DFT results

a Pourbaix diagram (r2SCAN+U, with tabulated energies of ions and oxides) run on V2MnO7 (space group C2, no. 5), pH: 0 finished: Gibbs free energy relative to the stable Pourbaix phases at 1.3 V and pH 0 = 0.11 eV atom⁻¹, fraction of atoms, not counting oxygen and hydrogen, that pass into solution or the gas phase at pH 0 and a potential of 1.3 V = 100 %, volume of oxygen-bearing solid decomposition products relative to the original volume at 1.3 V and pH 0 = 0.0